Calculated properties

[r2SCAN] Sc2CuGa3 (Pmm2): cell volume per atom = 17.0 Å3/atom
[r2SCAN+U] Cd2CoFeO6 (P21/c): cell volume per atom = 10.5 Å3/atom
[r2SCAN+rVV10] Tl2PoSe4 (I-42d): cell volume per atom = 30.3 Å3/atom
[r2SCAN+D3] ZrI2 (P-3m1): cell volume per atom = 31.2 Å3/atom; vs measured: ZrI2 (P21/m): volume 31.61 Å³/atom (diffraction)
[r2SCAN+rVV10] Tl4Hg3O4 (P2/m): cell volume per atom = 22.3 Å3/atom
[PBE+D3] Cl2·H2O (P21): cell volume per atom = 17.8 Å3/atom
[r2SCAN] CsSeF7 (R3): cell volume per atom = 18.1 Å3/atom
[r2SCAN+rVV10] RbSbSe2 (C2/c): cell volume per atom = 35.4 Å3/atom